{"compound": "hcp Fe", "space_group": "P63/mmc", "method": "LDA", "remark": "without LO-TO splitting", "top zone-centre optical mode [cm⁻¹]": 352}
{"compound": "RuPd2NiGe2", "space_group": "P-4m2", "system": "+1.5% uniaxial strain along [001], other dimensions held", "method": "PBEsol", "remark": "without LO-TO splitting", "top zone-centre optical mode [cm⁻¹]": 275}
{"compound": "Nb3Rh", "space_group": "Pm-3n", "system": "+0.5% uniaxial strain along [110]", "method": "HSE06", "remark": "without LO-TO splitting", "top zone-centre optical mode [cm⁻¹]": 327}
{"compound": "monoclinic Sc2O3", "system": "-1.5% uniaxial strain along [001]", "method": "r2SCAN", "remark": "without LO-TO splitting", "top zone-centre optical mode [cm⁻¹]": 698, "measured": "unstrained Sc2O3 (Ia-3): highest zone-centre phonon = 669 cm⁻¹ (powder, Raman)"}
{"compound": "Mo8W2NbTa", "space_group": "P-1", "system": "+1.2% biaxial strain in the (100) plane", "method": "MACE-MPA-0 (machine-learned potential)", "remark": "without LO-TO splitting", "top zone-centre optical mode [cm⁻¹]": 248}
{"compound": "Cd3PbS2Te2", "space_group": "P3m1", "system": "on the lattice of HgCd3S2Te2", "method": "PBEsol", "remark": "without LO-TO splitting", "top zone-centre optical mode [cm⁻¹]": 274}
{"compound": "MoSi", "space_group": "Pm-3m", "method": "HSE06", "remark": "without LO-TO splitting", "top zone-centre optical mode [cm⁻¹]": 281}
{"compound": "ZrTeHCl", "space_group": "R3m", "method": "SevenNet-0+D3(BJ) (machine-learned potential)", "remark": "without LO-TO splitting", "top zone-centre optical mode [cm⁻¹]": 1210}
{"compound": "ClF5", "space_group": "Cmc2_1", "method": "HSE06+D3(BJ)", "remark": "without LO-TO splitting", "top zone-centre optical mode [cm⁻¹]": 789}
{"compound": "Pt7Te", "space_group": "Fm-3m", "method": "PET-MAD-S 1.6 (machine-learned potential)", "remark": "without LO-TO splitting", "top zone-centre optical mode [cm⁻¹]": 173}
{"compound": "CaSb2O6", "space_group": "C2/m", "method": "r2SCAN", "remark": "without LO-TO splitting", "top zone-centre optical mode [cm⁻¹]": 785}
{"compound": "AuNa2H5", "space_group": "I4mm", "method": "PET-OMat-S (machine-learned potential)", "remark": "without LO-TO splitting", "top zone-centre optical mode [cm⁻¹]": 2009}
{"compound": "MgCaPH", "space_group": "R-3m", "system": "+1% biaxial strain in the (11-20) plane", "method": "HSE03", "remark": "without LO-TO splitting", "top zone-centre optical mode [cm⁻¹]": 1157}
{"compound": "CaZnGa6", "space_group": "P4/mmm", "method": "PBEsol", "remark": "without LO-TO splitting", "top zone-centre optical mode [cm⁻¹]": 210}
{"compound": "SnC", "space_group": "P4_2/mnm", "method": "GAM", "remark": "without LO-TO splitting", "top zone-centre optical mode [cm⁻¹]": 656}
{"compound": "InMoHf2", "space_group": "P4/mmm", "system": "at 6 GPa", "method": "PBEsol", "remark": "without LO-TO splitting", "top zone-centre optical mode [cm⁻¹]": 206}